Simulation summary

compound & symmetry & case & functional & remark & result & experiment \\
\hline
cubic TaC & - & at 12 GPa & DFT-PBEsol & - & DOS within ~0.2 eV of E$_{F}$ 0.301 states/eV per atom; mean Fermi speed 9.875 10⁵ m/s; unscreened plasma energy averaged over polarisation directions 8.475 eV; directionally averaged resistivity–mean free path product 6.814 10⁻¹⁶ Ω m² & TaC (Fm-3m) at ambient pressure: plasma energy = 7.9 eV (fit to optical phase data) \\
hcp Y & P6$_{3}$/mmc & +0.5% biaxial strain in the (0001) plane & DFT-PBEsol & - & DOS within ~0.2 eV of E$_{F}$ 1.931 states/eV per atom; mean Fermi speed 2.631 10⁵ m/s; unscreened plasma energy averaged over polarisation directions 4.117 eV; ω$_{p}$ (basal plane) 3.456 eV; free-carrier plasma energy in the c direction 5.192 eV; directionally averaged resistivity–mean free path product 10.09 10⁻¹⁶ Ω m² & - \\
V1 Zn3 & Pm$\bar{3}$m & - & rSCAN & - & DOS within ~0.2 eV of E$_{F}$ 0.469 states/eV per atom; mean Fermi speed 3.831 10⁵ m/s & - \\
face-centered cubic Au & - & +2% biaxial strain in the (001) plane & PW91 & - & DOS within ~0.2 eV of E$_{F}$ 0.291 states/eV per atom; mean Fermi speed 13.37 10⁵ m/s; unscreened plasma energy averaged over polarisation directions 8.703 eV; ω$_{p}$ (basal plane) 8.712 eV; free-carrier plasma energy in the c direction 8.685 eV; directionally averaged resistivity–mean free path product 8.750 10⁻¹⁶ Ω m² & unstrained Au (Fm-3m): plasma energy = 9.1 eV (Drude model parameter), plasma energy = 9 eV (Drude, interband term separate), plasma energy = 9.01 eV (unscreened Drude value) \\
YPt2Sn & Fm-3m & - & LAK & - & DOS within ~0.2 eV of E$_{F}$ 0.472 states/eV per atom; mean Fermi speed 8.180 10⁵ m/s & - \\
Si1 Ta1 & Pm$\bar{3}$m & - & DFT-PBEsol & - & DOS within ~0.2 eV of E$_{F}$ 0.754 states/eV per atom; unscreened plasma energy averaged over polarisation directions 6.651 eV; directionally averaged resistivity–mean free path product 6.801 10⁻¹⁶ Ω m² & - \\
C2 Mo1 Zr1 & P$\bar{6}$m2 & - & DFT-PBEsol & - & DOS within ~0.2 eV of E$_{F}$ 0.196 states/eV per atom; mean Fermi speed 4.252 10⁵ m/s; unscreened plasma energy averaged over polarisation directions 3.172 eV; ω$_{p}$ (basal plane) 2.671 eV; free-carrier plasma energy in the c direction 3.991 eV; directionally averaged resistivity–mean free path product 26.32 10⁻¹⁶ Ω m² & - \\
Al1 Ge1 Li1 & P4/nmm & - & DFT-PBEsol & doubtful & DOS within ~0.2 eV of E$_{F}$ 0.177 states/eV per atom & - \\
Mo1 Ta1 & P4/nmm & - & DFT (LDA) & - & DOS within ~0.2 eV of E$_{F}$ 0.583 states/eV per atom; mean Fermi speed 7.343 10⁵ m/s & - \\
Ga2 Re1 & P6$_{3}$/mmc & - & DFT-r2SCAN & - & DOS within ~0.2 eV of E$_{F}$ 0.331 states/eV per atom; unscreened plasma energy averaged over polarisation directions 3.665 eV; ω$_{p}$ (basal plane) 3.867 eV; free-carrier plasma energy in the c direction 3.222 eV; directionally averaged resistivity–mean free path product 18.13 10⁻¹⁶ Ω m²; product of resistivity and electron mean free path in the ab plane 17.02 10⁻¹⁶ Ω m² & - \\
Pd & Fm-3m & at 8 GPa & rSCAN & - & DOS within ~0.2 eV of E$_{F}$ 1.934 states/eV per atom; mean Fermi speed 3.122 10⁵ m/s & - \\
α-Zr & - & - & DFT-PBEsol & - & DOS within ~0.2 eV of E$_{F}$ 1.021 states/eV per atom; mean Fermi speed 3.343 10⁵ m/s; G$_{H}$ 31.60 GPa; Young's modulus (Voigt–Reuss–Hill average) 85.67 GPa; elastic stiffness coefficient c$_{11}$ 144.8 GPa; elastic stiffness coefficient c$_{12}$ 70.34 GPa & shear modulus = 35.2 GPa (298 K), Young's modulus = 94.5 GPa, C11 = 144 GPa (experimental value quoted from Landolt-Börnstein), C12 = 73.04 GPa (α (hcp), single crystal, 298 K, adiabatic) \\
Al3 N2 Sb1 & P3m1 & - & PW91 & - & DOS within ~0.2 eV of E$_{F}$ 0.170 states/eV per atom & - \\
Cu1 Ga2 Ir1 & P4/mmm & - & optB88-vdW & doubtful: it relaxed to a cell whose proportions differ from the given one's by over 8% & DOS within ~0.2 eV of E$_{F}$ 0.493 states/eV per atom; mean Fermi speed 3.665 10⁵ m/s & - \\
Li5Zn2 & R-3m & on the lattice of Li5Sn2 & PW91 & - & DOS within ~0.2 eV of E$_{F}$ 0.473 states/eV per atom & - \\
SnGe & F-43m & - & r2SCAN+SOC & doubtful & DOS within ~0.2 eV of E$_{F}$ 0.016 states/eV per atom & - \\
CaF2-type NiSi$_{2}$ & - & -2.25% uniaxial strain along [001], other dimensions held & DFT-PBE & - & DOS within ~0.2 eV of E$_{F}$ 0.294 states/eV per atom; mean Fermi speed 6.720 10⁵ m/s; unscreened plasma energy averaged over polarisation directions 5.562 eV; ω$_{p}$ (basal plane) 5.614 eV; free-carrier plasma energy in the c direction 5.457 eV; directionally averaged resistivity–mean free path product 12.86 10⁻¹⁶ Ω m² & unstrained NiSi2 (Fm-3m): plasma energy = 4.6 eV (Drude fit to optical constants); unstrained NiSi2 (Fm-3m): plasma energy = 4.6 eV \\
Ir2 Sr1 & Fd$\bar{3}$m & -1.5% biaxial strain in the (001) plane & DFT (LDA) & - & DOS within ~0.2 eV of E$_{F}$ 1.035 states/eV per atom & - \\
In2 Li3 & R$\bar{3}$m & - & PBEsol+D3(BJ) & - & DOS within ~0.2 eV of E$_{F}$ 0.204 states/eV per atom & - \\
N2 Ta1 V1 & P$\bar{6}$m2 & - & DFT-PBEsol & - & DOS within ~0.2 eV of E$_{F}$ 0.310 states/eV per atom; mean Fermi speed 3.059 10⁵ m/s; G$_{H}$ 209.3 GPa; Young's modulus (Voigt–Reuss–Hill average) 522.9 GPa; elastic stiffness coefficient c$_{11}$ 628.6 GPa; elastic stiffness coefficient c$_{12}$ 201.8 GPa & - \\
Rb & Im$\bar{3}$m & at 4 GPa & DFT-PBEsol & - & DOS within ~0.2 eV of E$_{F}$ 0.935 states/eV per atom; mean Fermi speed 5.694 10⁵ m/s; G$_{H}$ 2.53 GPa; Young's modulus (Voigt–Reuss–Hill average) 7.16 GPa; elastic stiffness coefficient c$_{11}$ 15.46 GPa; elastic stiffness coefficient c$_{12}$ 13.32 GPa & Rb (bcc, Im-3m) at ambient pressure: shear modulus = 0.91 GPa, Young's modulus = 2.35 GPa (298 K), C11 = 2.96 GPa; Rb (cubic, Im-3m) at ambient pressure: C12 = 2.5 GPa (single crystal, 170 K) \\
B2 ZrOs & - & - & RPBE & - & DOS within ~0.2 eV of E$_{F}$ 0.197 states/eV per atom; mean Fermi speed 8.918 10⁵ m/s; unscreened plasma energy averaged over polarisation directions 4.720 eV; directionally averaged resistivity–mean free path product 19.31 10⁻¹⁶ Ω m² & - \\
L12 Ni$_{3}$Ge & - & +1.6% uniaxial strain along [111] & DFT (LDA) & doubtful & DOS within ~0.2 eV of E$_{F}$ 0.469 states/eV per atom & - \\
C2 Si1 Ta1 & R3m & - & WC & - & DOS within ~0.2 eV of E$_{F}$ 0.378 states/eV per atom; mean Fermi speed 3.804 10⁵ m/s & - \\